PBEsol predicts that Ag3 Fr1 Rb2 Sb2 (R$\bar{3}$m) has a directionally averaged hole effective mass (harmonic mean) of 0.569 m_e, a G$_{H}$ of 10.17 GPa, a modulus of elasticity (Hill average) of 26.08 GPa, a stiffness matrix element C11 of 32.56 GPa and a stiffness matrix element C12 of 12.22 GPa.

vdW-DF2 gives Ge1 Te3 Tl1 (P$\bar{3}$1m) (remark: doubtful: it includes the strain energy of another functional's geometry) an E$_{form}$ of 0.07 eV atom⁻¹.

PBEsol predicts that CdAl4As2P2S (Pm) (+1.5% biaxial strain in the (001) plane) has a strain energy of 4.558 meV/atom and a mean in-plane normal stress in the tension-positive convention of 2.224 GPa.

HSE06 predicts that Ti2Ir4Ni2B (I4/mmm) has a cell volume per atom of 12.7 Å3/atom.

r2SCAN gives Ir5 Ni1 (P4/mmm) a cell volume per atom of 13.7 Å3/atom.

HSE12s predicts that Co2B (I4/mcm) (remark: doubtful: it relaxed to a cell whose proportions differ from the given one's by over 8%) has a N(E) within ~0.2 eV of E$_{F}$ of 0.217 states/eV per atom, a spin polarisation of the electronic states near the Fermi level of -25.54 % and a maximum local spin moment of 2.009 μB. In experiments on it, the ordered moment is 0.764 μB (for Co, saturation magnetization).

r2SCAN+D3(BJ) gives cinnabar-type mercury monoxide (+1% strain applied along the [11$\bar{2}$0] axis) (remark: doubtful) a directionally averaged hole effective mass (harmonic mean) of 1.546 m_e.

PET-OMat-S (machine-learned potential) predicts that Ni1 Ru1 Zr4 (P4/mmm) has a lowest ω$_{opt}$(Γ) (< 0 if imaginary) of 60.87 cm⁻¹.